Simulation summary

According to GGA-PBEsol, intermetallic Fe3Ni2 in I4/mmm has a total magnetic moment per atom of 1.78 μB per atom. In the lab, Fe0.6Ni0.4 (alloy, Fm-3m) shows a saturation moment per atom of 1.673 μB (5 K, SQUID magnetometry).
According to GGA-PBEsol, the GeO6Ti2 (001) surface in C2 (t_film = 5.9 Å) has a CBM depth below vacuum of 3.58 eV.
According to PET-OMAD-S (machine-learned potential), Cd4Se3S in P-43m has a volume of 27.3 Å3/atom.
At the r²SCAN level, intermetallic Cs3RbAu4 in Im-3m shows an electron effective mass of 0.27 m0.
According to HSE06+D3(BJ), the 3C-CSi (110) surface (9.2 Å thick hydrogen-passivated film) has a theoretical minimum direct band gap of 2.979 eV. In the lab, bulk CSi (3C, F-43m) shows a smallest direct gap of 6.0 eV (298 K).
According to PET-OMat-S (machine-learned potential), Al2BIn2P5 in Cm has a formation enthalpy of -0.28 eV per atom.
At the r²SCAN level, rock-salt BaS shows a volume of 33.4 Å3/atom. Measurements on it find a volume of 32.58 Å³/atom (diffraction).
According to GGA-PBEsol, the Ge-I (001) surface (5.7 Å thick hydrogen-passivated film) has a VBM depth below vacuum of 5.10 eV.
According to GGA-PBEsol, SnSe2 in Fd-3m has a volume of 26.4 Å3/atom. In experiments on SnSe2 (P-3m1), the volume is 25.74 Å³/atom (diffraction).
According to PET-OMat-S (machine-learned potential), WMoSe4 (tungsten molybdenum selenide) in Pmma (remark: doubtful: it includes the strain energy of another functional's geometry) has a formation enthalpy of -0.60 eV per atom.
According to GGA-PBE, the (001) surface of RuPd2NiGe2 in P-4m2 (6.5 Å film) has an avg. NN distance rNN of 2.558 Å, a film thickness measured between the outermost atomic centers of 4.322 Å and a shortest interatomic distance d_min of 2.510 Å.
At the HSE06@PBE level, beta-Si3N4 in P63/m shows a theoretical largest eigenvalue gap in the neighborhood of the Fermi level of 5.710 eV and a theoretical energy of the lowest unoccupied state relative to the highest occupied state of 5.710 eV. Experiment gives Si3N4 (amorphous) a band gap of 5.0 eV (approximate value).
According to r²SCAN, a (100)-oriented surface of Cu2As (copper arsenide) in P4/nmm (t_film = 5.6 Å) has an avg. NN distance rNN of 2.365 Å, a film thickness measured between the outermost atomic centers of 4.298 Å and a shortest interatomic distance d_min of 2.321 Å.
According to GGA-PBEsol, a film, in (100) orientation, of intermetallic Pd2Ni3 (≈7-Å-thick layer, film plane {211} in the underlying cubic frame, outermost Pd exchanged for Pt) has a work function φ of 5.39 eV.
At the MACE-MPA-0 (machine-learned potential) level, intermetallic NiCu2Al4 in R3m shows a Hill shear modulus of 38.29 GPa, an E_Hill of 102.5 GPa, an elastic stiffness constant C11 of 158.7 GPa, an elastic stiffness constant C12 of 87.84 GPa, an elastic stiffness constant C13 of 73.65 GPa and an elastic stiffness constant C33 of 164.5 GPa.
At the GGA-PBEsol level, the hcp Hf (10-10) surface (t_film = 21.9 Å) shows a specific surface energy of 2.03 J/m².